According to r²SCAN, hexagonal MnB₂ [P6/mmm] (using the NbB₂ cell parameters) has an average distance from each atom to its closest neighbor of 2.008 angstrom and a mean distance between the manganese site and the 12 closest atoms of 2.442 angstrom.
At the PET-MAD-S 1.6 (machine-learned potential) level, Na2AuGaF6 [C2/m] shows a G_Hill of 17.90 GPa, an E_Hill of 46.63 GPa, a ν_H of 0.303, a v_L (polycrystal) of 3.558 km/s, a transverse wave speed c_T in a polycrystalline solid of 1.893 km/s and a θ_D^el of 260.1 K.
At the GGA-PBEsol level, tetragonal ordered Fe₂CoSi₀.₅Ge₀.₅ [P-4m2] (under +6.75% shear between [001] and [100]) shows a DOS within ~0.2 eV of E_F of 0.438 states/eV per atom, a spin polarization near E_F of 38.65 %, a largest atomic spin magnetic moment of 2.633 Bohr magnetons, a strain energy per atom of 22.95 meV per atom and a shearing stress (τ) of 10.05 GPa.
According to HSE12, NbI5 [P-1] (at 2 GPa) has a calculated lowest direct bandgap of 1.413 eV.
According to GGA-PBEsol, Ni2SnSb [P-6m2] (+1.5% biaxial strain in the (11-20) plane) has a DOS within ~0.2 eV of E_F of 0.506 states/eV per atom, an avg. Fermi velocity v_F of 6.363 10⁵ m/s, a strain energy per atom of 4.224 meV per atom and an average in-plane stress (tensile positive) of 2.590 GPa.
At the r2SCAN+rVV10 level, trigonal WMo₂Se₂Te₄ [P3m1] shows a volume of 25 Å^3/atom.
According to r2SCAN+D3(BJ), monoclinic In₆S₂Se₂Te₅ [C2/m] has a crystallographic density D_x of 6.011 g cm⁻³, an average distance from each atom to its closest neighbor of 2.715 angstrom, a unit-cell edge length a of 21.43 angstrom, a unit cell dimension b of 4.085 angstrom, a c-axis lattice parameter of 10.06 angstrom and a lattice parameter β (conventional cell) of 103.8 deg.
Measurements on BaBiO3 (C2/m) at ambient pressure find a volume of 16.35 Å³/atom (diffraction). At the WC level, cubic perovskite BaBiO₃ (at a pressure of 2 GPa) shows a volume of 17 Å^3/atom.
Measurements on unstrained TaSe2 (2H, P63/mmc) find a density of 8.66 g/cm³. According to r2SCAN+D3(BJ), TaSe2 [Fmm2] (+2% biaxial strain in the (010) plane) has a unit-cell edge length a of 3.526 angstrom, a unit cell dimension b of 12.97 angstrom, a c-axis lattice parameter of 6.074 angstrom, a crystallographic density D_x of 8.105 g cm⁻³, an average distance from each atom to its closest neighbor of 2.606 angstrom and a minimum first-shell coordination distance d_min of Se of 2.606 angstrom.
Experimentally, unstrained Ti2InN (P63/mmc) has a = 3.074, c = 13.975 Å (powder XRD). Experimentally, unstrained Ti2InN (hexagonal, P63/mmc) has a density of 6.54 g/cm³ (X-ray density). According to r²SCAN, hexagonal Ti₂InN [P6₃/mmc] ((10-10) in-plane biaxial strain of +0.8%) has a unit-cell edge length a of 3.068 angstrom, a c-axis lattice parameter of 14.15 angstrom, a crystallographic density D_x of 6.425 g cm⁻³, an average distance from each atom to its closest neighbor of 2.320 angstrom, a minimum first-shell coordination distance d_min of Ti of 2.096 angstrom and a maximum first-shell Ti–neighbour separation r_max of 2.108 angstrom.
According to HSE06+D3, trigonal AlPSiS [P3m1] has a volume of 22 Å^3/atom.
Experimentally, TaS2 (P-3m1) has a density of 7.1 g/cm³ (1s, pycnometry) and a = 3.346, c = 5.86 Å (α, CdI2 type (C6), X-ray diffraction). At the r2SCAN+D3(BJ) level, 1T-TaS₂ shows a crystallographic density D_x of 7.011 g cm⁻³, an average distance from each atom to its closest neighbor of 2.465 angstrom, a unit-cell edge length a of 3.364 angstrom, a c-axis lattice parameter of 5.923 angstrom and a shortest interatomic distance involving Ta of 2.465 angstrom.
At the MACE-MPA-0 (machine-learned potential) level, Zr4TiC2Se [P-6m2] shows a G_Hill of 55.81 GPa, an E_Hill of 146.9 GPa, a C11 of 233.0 GPa, a C12 of 90.11 GPa, a C13 of 84.01 GPa and a C33 of 217.2 GPa.
According to r²SCAN, rhombohedral Pb₇SSe₅Te [R3m] (-1.5% uniaxial strain parallel to [0001]) has a strain energy per atom of 0.997 meV per atom and a uniaxial normal stress (compression negative) of -0.697 GPa.
At the GGA-PBEsol level, monoclinic HfMnAu₆ [C2/m] (+1.2% uniaxial strain parallel to [010]) shows a volume of 17 Å^3/atom.
At the GGA-PBEsol level, rhombohedral ZrSn₅N₈ [R-3m] shows a volume of 13 Å^3/atom.